{"formula": "bismuth copper sulfide BiCu3S3", "sg": "No. 19", "xc": "revPBE+D3", "remark": "it relaxed far from the starting structure", "calculated band gap [eV]": 0.37, "observed": "optical gap = 1.2 eV (direct forbidden Tauc fit, optical absorption)"}
{"formula": "BaNiF4 (barium nickel fluoride)", "sg": "No. 36", "xc": "r2SCAN0", "calculated band gap [eV]": 8.23}
{"formula": "half-Heusler lithium zinc nitride", "case": "using the r²SCAN-relaxed structure", "xc": "CAM-B3LYP", "calculated band gap [eV]": 4.85, "observed": "band gap = 1.91 eV (at an unstated temperature)"}
{"formula": "sulvanite copper niobium selenide", "case": "using the r²SCAN-relaxed structure", "xc": "HISS", "calculated band gap [eV]": 2.45, "observed": "optical gap = 2.17 eV (from a Tauc plot for direct transitions, at an unstated temperature, by diffuse reflectance, on a powder)"}
{"formula": "Sn2P2S6", "sg": "Pc", "xc": "PBE0", "remark": "it relaxed far from the starting structure", "calculated band gap [eV]": 3.59}
{"formula": "RhSb3 (rhodium triantimonide)", "sg": "No. 204", "xc": "PBEsol", "calculated band gap [eV]": 0.00}
{"formula": "Pb3B3O10N", "sg": "No. 62", "xc": "HSE06+D3", "calculated band gap [eV]": 4.57}
{"formula": "zinc-blende beryllium sulfide", "sg": "No. 216", "xc": "HSEsol", "calculated band gap [eV]": 3.90, "observed": "band gap = 5.5 eV"}
{"formula": "cesium silver vanadium sulfide Cs2AgVS4", "sg": "No. 70", "xc": "PBEsol", "calculated band gap [eV]": 1.38}
{"formula": "CsCuZrS3", "sg": "Cmcm", "case": "on the r2SCAN structure", "xc": "mTASK", "calculated band gap [eV]": 1.33, "observed": "band gap = 1.42 eV (diffuse reflectance)"}
{"formula": "orpiment (arsenic trisulfide)", "case": "geometry: r2SCAN-rVV10", "xc": "LAK", "calculated band gap [eV]": 2.33, "observed": "band gap = 2.5 eV (monoclinic)"}
{"formula": "xenotime yttrium phosphate", "case": "using the r²SCAN-relaxed structure", "xc": "QSGW", "calculated band gap [eV]": 10.70, "observed": "optical gap = 8.55 eV (powder, 7 K, exciton peak in VUV luminescence excitation spectrum)"}